Bi4Te5 (P-3m1): theory against experiment

Formation energy
- calculated, HSE06+D3: -0.24 eV/atom
- calculated, r²SCAN+rVV10: -0.251 eV/atom
- measured: -149.2 kJ/mol, or -0.1718 eV/atom (formation enthalpy, powder, 298 K, EMF of concentration cells)